Computed values

| formula | symmetry | system | lab value | theory | remark | result |
|---|---|---|---|---|---|---|
| Cd2S2SeTe3Zn4 | C2, no. 5 | - | - | PET-OMat-S (machine-learned potential) | - | shear modulus (VRH average) 21.38 GPa; Hill-averaged Young's modulus 56.48 GPa; highest zone-center phonon frequency of the computed cell 251.6 1/cm; CdZn2STe2–CdZn2SSe2 mixing energy (C222 endmembers as reference) 7.584 meV atom⁻¹; Poisson's ratio (Voigt–Reuss–Hill average) 0.321; polycrystalline longitudinal elastic wave velocity vl 3.760 km s⁻¹ |
| ordered Ga0.75Al0.25As0.875Sb0.125 | Pmm2, no. 25 | neutral v_Al defect, pure-element reservoirs, 32-atom supercell | - | DFT (r2SCAN) | - | formation enthalpy 4.13 eV |
| N5Nb3Ti2 (010) | C2/m, no. 12 | 8.6-Å-thick slab | - | HSEsol | - | vacuum work function 2.74 eV |
| CoIr | - | (010) film, t_film ≈ 8 Å, surface ∥ parent {0001}_hex | - | DFT (r2SCAN) | - | calculated energy gap 0.00 eV |
| AuCa2Ga (010) | Amm2, no. 38 | 8.2-Å-thick slab | - | DFT-PBEsol | - | vacuum work function 3.10 eV |
| BiCl6Cu2K | R-3, no. 148 | neutral v_K defect, pure-element reservoirs, 40-atom supercell | - | r²SCAN+D4 | doubtful: it includes the strain energy of another functional's geometry | formation enthalpy 3.84 eV |
| ordered W0.75Mo0.25 | P4/mmm, no. 123 | neutral H_i defect, pure-element reservoirs, 32-atom supercell | - | r²SCAN+D3(BJ)-ATM | - | formation enthalpy 0.76 eV |
| CaAgAsO4 | I-4 | Sr substituting for Ca, 1 in 4 | - | TPSS | doubtful: it includes the strain energy of another functional's geometry | substitution energy 0.16 eV |
| ordered Cd0.2Hg0.2Zn0.6Te (010) | Cm, no. 8 | 4.4-Å-thick slab | - | DFT (r2SCAN) | - | ionization energy 5.52 eV |
| ordered CdS0.375Se0.375Te0.25 | Pm, no. 6 | neutral v_Se defect (site 1 of 2), pure-element reservoirs, 32-atom supercell | - | PBEsol+D3 | doubtful: it includes the strain energy of another functional's geometry | formation enthalpy 3.12 eV |
| GaHfV | Imma, no. 74 | W_V defect, 1 of 12 replaced | - | r²SCAN-L | doubtful: it includes the strain energy of another functional's geometry | substitution energy 0.20 eV |
| B2Ir5Mg2Ti | P4/mbm, no. 127 | Nb_Ti defect, 1 of 4 replaced | - | DFT (r2SCAN) | - | lattice parameter a 9.488 Å; lattice constant c 2.951 Å; mean distance between the dopant and its 8 nearest neighbours 2.638 Å; ΔV_atom/V_atom 0.778 % |
| AgNbS4Ta | - | neutral Ag_Nb defect in a sheet, 28-atom simulation cell | - | optB88-vdW | doubtful | vacuum work function 5.64 eV |
| AlGaHf (001) | P4/nmm, no. 129 | 14.0-Å-thick slab | - | MACE-MPA-0 (machine-learned potential) | - | surface energy 1.46 J/m² |
| MnTaV | Imma, no. 74 | neutral vanadium-on-tantalum antisite, pure-element reservoirs, 36-atom supercell | - | DFT-PBEsol | - | formation enthalpy 0.61 eV |
| AuN2Te | P-1, no. 2 | - | - | GW (G0W0 from HSE06) | - | calculated energy gap 2.19 eV |
| Hf2Si2Ta (100) | P4/mbm, no. 127 | 6.8-Å-thick slab | - | DFT-PBEsol | - | vacuum work function 4.00 eV |
| La6O12U | R-3, no. 148 | neutral H_i defect, pure-element reservoirs, 38-atom supercell | - | hybrid DFT (HSE06) | doubtful: it includes the strain energy of another functional's geometry | formation enthalpy 0.10 eV |
| Ge3Ti4V (101) | I4/mcm, no. 140 | 6.6-Å-thick slab | - | hybrid DFT (HSE06) | - | calculated energy gap 0.00 eV |
| Ag5Al | - | (10-10) film, thickness ≈ 9 Å, indexed as {11-20} in the underlying hexagonal cell, Cu substituted for the outermost Ag | - | vdW-DF3-opt1 | - | calculated energy gap 0.00 eV |
| orthorhombic copper germanate | - | - | band gap 3.5 eV (orthorhombic chain germanate, optical absorption) | revPBE0 | not the ground state | calculated maximum bandgap in the neighbourhood of the Fermi energy 4.171 eV; calculated energy gap between occupied and unoccupied states 4.171 eV; maximum spin magnetic moment on a single atom 0.779 μB |
| N2Y3 (11-20) | R-3m, no. 166 | 5.2-Å-thick slab | - | DFT-PBEsol | - | vacuum work function 2.74 eV |
| HfTiInAl | P4mm | - | - | r²SCAN+SOC | - | density of electronic states g(E) within roughly 0.4 eV on either side of the Fermi level 0.698 states/eV per atom |
| AlSr2Zn7 | C222, no. 21 | Ba_Sr defect, 1 of 6 replaced | - | DFT-PBEsol | - | substitution energy 0.24 eV |
| AuMgY4Zn2 | R-3m, no. 166 | Ag_Mg defect, 1 of 4 replaced | - | DFT-PBEsol | - | density of electronic states g(E) within roughly 0.4 eV on either side of the Fermi level 0.842 states/eV per atom |
| Ba2InPd3 | R-3m, no. 166 | neutral v_In defect, pure-element reservoirs, 24-atom supercell | - | SevenNet-0 (machine-learned potential) | - | formation enthalpy 1.57 eV |
| N5V2W3 | P-6m2, no. 187 | - | - | HSEsol | - | density of electronic states g(E) within roughly 0.4 eV on either side of the Fermi level 0.316 states/eV per atom |
| Mo2O3 (molybdenum(III) oxide) | - | (10-11) film, thickness ≈ 10 Å, S substituted for the outermost O | - | DFT-PBEsol | - | calculated energy gap 0.00 eV |
| AsBiCeLi3 | C2/m, no. 12 | - | - | PET-OMat-S (machine-learned potential) | - | transverse sound velocity vt of the polycrystalline aggregate 2.349 km s⁻¹; ΘD (elastic) 278.3 K |
| Rh4CuZn3 | I4/mmm | neutral Zn vacancy (site 2 of 2), 32-atom cell | - | rev-vdW-DF2 | - | density of electronic states g(E) within roughly 0.4 eV on either side of the Fermi level 1.200 states/eV per atom |
| Na4LiRuO4 | C2 | - | - | hybrid DFT (HSE06) | - | cell volume per atom 13.5 Å³ per atom |
| FeCo3Ni8 | P-31m | (10-10) surface, 7.4 Å film | - | HSEsol | doubtful: the cells may be in different spin or electronic states, so their differences needn't come from the stated change | net magnetization 1.34 Bohr magnetons per atom |